Simulation summary

SbGa3Se4Te2 [Cm], +0.8% uniaxial strain along [100] by DFT (PBEsol) → volume 28 Å³/atom
C₄H₈N₃O₄P [P1, no. 1] by HSE06+D3 (remark: doubtful: two programs disagree under rVV10) → lattice constant b 6.412 Å [expt.: a = 4.562, b = 6.474, c = 6.593 Å (single crystal, 293 K, single-crystal X-ray diffraction, on the paper's own axes)]
HfPt₂SSe₅ [P3m1, no. 156] by N12-SX → computed band gap 0.7 eV
Cd5Mg2Te7 [R3m], -1.6% uniaxial strain along [0001] by DFT (r2SCAN) → volume 35 Å³/atom